First-principles data

r2SCAN run on sillenite Bi₁₂GeO₂₀ finished: K_0 = 62 GPa; vs experiment: bulk modulus 63 GPa (powder, synchrotron X-ray diffraction under pressure)
r2SCAN run on Na₆MgAl₄SnO₁₂ in C2, no. 5 finished: magnetic moment = 0.0 μ_B/atom
r2SCAN run on actinium rhodium silicide AcRh₂Si₂ in P2₁/c, no. 14, (001) surface plane finished: surface energy per unit area = 1.4 J/m²
HSE06 run on KCu₂PS₄ in P3₂21, no. 154 finished: computed E_g (direct) = 2.99 eV, ρ_calc = 3.32 g/cm³, decomposition energy (negative if stable) = 15 meV atom⁻¹